Computed values

## β-PbO, -0.5% (100) biaxial strain
r2SCAN+rVV10 results
remark: without LO-TO splitting
top zone-centre optical mode: 442 1/cm

## monoclinic Ca2Zn3CdSe2Te4 (C2)
r2SCAN results
softest optical mode frequency at q = 0 (negative if unstable): 33.95 1/cm
average high-frequency dielectric constant: 6.097
static refractive index n(0) averaged over directions: 2.469

## SiSbSe3 (R-3)
r2SCAN+D3(BJ) results
remark: doubtful
static dielectric constant ε0: 30.1

## orthorhombic LaGeNO2 (Imma)
PBEsol results
conduction-band effective mass: 0.76 m_e

## Cs2Ac2SeS3 (Pm)
r2SCAN results
a: 7.821 Å
unit-cell parameter b: 4.516 Å
lattice parameter c: 8.607 Å
crystallographic density Dx: 5.130 g/cm3
average nearest-neighbor distance: 3.176 Å
conventional unit cell angle β: 107.7 degrees

## hexagonal Nb6As5P (P-62m)
SCAN results
V/N: 17.3 Å3/atom

## monoclinic Zr4AgIn (P2/m)
HSE06 results
calculated energy band gap: 0.00 eV

## trigonal TiPtS2Se2 (P3m1)
HSE06+D3(BJ) results
calculated smallest direct gap: 0.482 eV

## cubic LaPd4Zn (F-43m)
HSE06 results
calculated energy band gap: 0.00 eV

## trigonal MgP2O6 (P-31m), lattice parameters set to MgAs2O6 values
HSE06 results
softest optical mode frequency at q = 0 (negative if unstable): 174.7 1/cm

## Ir2Ni (P-3m1)
PBEsol results
V/N: 13.0 Å3/atom

## KNaSn2Cl6 (R3)
SG4 results
hole effective mass (harmonic mean over directions): 1.200 m_e

## tetragonal Cu2YGaSe4 (I-42m)
N12 results
V/N: 23.7 Å3/atom

## tetragonal GeSiS4 (I-4)
PBEsol results
C33: 44.15 GPa
C44: 28.75 GPa
Poisson's ratio (Hill): 0.218
polycrystalline longitudinal elastic wave velocity vl: 4.057 km s⁻¹
S-wave velocity of the polycrystalline material: 2.436 km s⁻¹
Debye temperature ΘD from the average sound velocity: 284.1 K

## Ta3S2 (I4/mmm)
BEEF-vdW results
formation enthalpy: -0.63 eV per atom

## BaSr3Sn2Te6 (Cm)
r2SCAN results
K0: 34 GPa

## tetragonal TaAl (P4/nmm)
HSE06 results
average DOS within approximately ±0.2 eV of the Fermi level: 0.435 states/eV per atom
avg. Fermi velocity vF: 6.484 10⁵ m/s

## hexagonal CaGaAsO (P6_3mc), lattice parameters set to CaAlAsO values
r2SCAN+D3(BJ)-ATM results
remark: without LO-TO splitting
top zone-centre optical mode: 656 1/cm

## Na2LiSbSe4 (I-4), on the lattice of Na2LiPSe4
r2SCAN results
softest optical mode frequency at q = 0 (negative if unstable): 19.95 1/cm
average high-frequency dielectric constant: 5.475
static refractive index n(0) averaged over directions: 2.340

## CsAgC2 (P4/mmm)
HSE06 results
remark: doubtful; without LO-TO splitting
top zone-centre optical mode: 2044 1/cm
expt.: CsAgC2 (P42/mmc): highest zone-centre phonon = 1965 cm⁻¹ (powder, Raman)

## LiLu2O3H (Immm)
PBEsol results
hole effective mass (harmonic mean over directions): 0.742 m_e
Voigt–Reuss–Hill shear modulus: 113.0 GPa
Hill-averaged Young's modulus: 275.6 GPa
Poisson's ratio (Hill): 0.220
polycrystalline longitudinal elastic wave velocity vl: 5.601 km s⁻¹

## Pt3Ni2Au (P4/mmm)
EAM (force field) results
V/N: 13.8 Å3/atom

## cubic Fr2LuAgBr6 (Fm-3m), uniaxially strained by -1.5% along [110]
r2SCAN+D3(BJ)-ATM results
static dielectric constant ε0: 8.5

## tetragonal Ti3Fe2Zn (P4/mmm), at a pressure of 2.5 GPa
rMS-RPBEl results
V/N: 13.4 Å3/atom

## cubic NbAgCo4 (F-43m)
PET-OMat-S (machine-learned potential) results
K0: 170 GPa

## orthorhombic La2YHf (Pmmm)
PBEsol results
K0: 44 GPa

## tetragonal Mg3CuAg2 (P4/mmm)
PBEsol results
formation enthalpy: -0.18 eV per atom

## tetragonal Ni2ScGe2 (I4/mmm)
PBEsol results
formation enthalpy: -0.64 eV per atom

## CuWSe4 (P2/c)
PBEsol+DMFT results
maximum dynamically screened moment of a d shell in the paramagnetic state: 0.005 μB
maximum short-time (τ = 0) d-shell moment: 0.295 μB
ratio of the quasiparticle effective mass to the band mass: 1.000

## Cs3Cd2Cl7 (I4/mmm)
PBEsol results
V/N: 30.7 Å3/atom

## HfZn2Sb (I-4m2)
r2SCAN results
bulk resistivity at room temperature: 23.4 μΩ cm

## orthorhombic AgAl5 (Pmmm)
r2SCAN results
bulk resistivity at room temperature: 5.3 μΩ cm